Ba5Ge3 (P4/ncc): theory against experiment

### Volume
| source | value | notes |
|---|---|---|
| expt. | 37.54 Å³/atom | 298 K, diffraction |
| PBEsol | 36.06 Å³/atom | calculated |
| r2SCAN | 38.21 Å³/atom | calculated |

### Lattice constant a
| source | value | notes |
|---|---|---|
| expt. | 8.519 Å | 298 K, diffraction |
| PBEsol | 8.434 Å | calculated |

### Lattice constant c
| source | value | notes |
|---|---|---|
| expt. | 16.554 Å | 298 K, diffraction |
| PBEsol | 16.42 Å | calculated |